{"compound": "Mg3CdO4", "space_group": "Cmmm", "method": "HSE06", "theoretical band gap [eV]": 3.97}
{"compound": "aluminum monophosphide", "space_group": "P4_2/mnm, #136", "system": "+3% strain along [001], no Poisson relaxation", "method": "HSEsol", "theoretical band gap [eV]": 2.13, "measured": "unstrained AlP (F-43m): band gap = 2.45 eV (300 K, indirect absorption edge)"}
{"compound": "Na3TaSe4", "space_group": "I-42m", "system": "at 1.5 GPa", "method": "HSE06", "theoretical band gap [eV]": 3.13}
{"compound": "Lu2CuAl3", "space_group": "P3m1", "method": "HSEsol", "theoretical band gap [eV]": 0.00}
{"compound": "anti-CdI2-type dititanium monoxide", "space_group": "P-3m1, #164", "system": "[11-20]–[1-100] shear strain: +1.5%", "method": "HSE12s", "theoretical band gap [eV]": 0.00}
{"compound": "Sc4La3GaO12", "space_group": "P-1, #2", "method": "HSE06", "theoretical band gap [eV]": 4.52}
{"compound": "CoSnPb", "space_group": "Ima2, #46", "method": "SCAN+rVV10", "theoretical band gap [eV]": 0.00}
{"compound": "ordered Ge0.75Si0.25", "space_group": "P3m1, #156", "system": "+2% biaxial strain in (0001), no Poisson relaxation", "method": "HSE06", "theoretical band gap [eV]": 0.29}
{"compound": "ordered Cd0.6Hg0.4S", "space_group": "R3m, #160", "method": "DSH", "theoretical band gap [eV]": 1.41}
{"compound": "α-dimagnesium tricarbide", "method": "DSH", "theoretical band gap [eV]": 2.97}
{"compound": "PdPt2Pb2", "space_group": "R-3m, #166", "method": "MS1", "theoretical band gap [eV]": 0.00}
{"compound": "Zn3In", "space_group": "R-3m, #166", "method": "HSE06", "theoretical band gap [eV]": 0.00}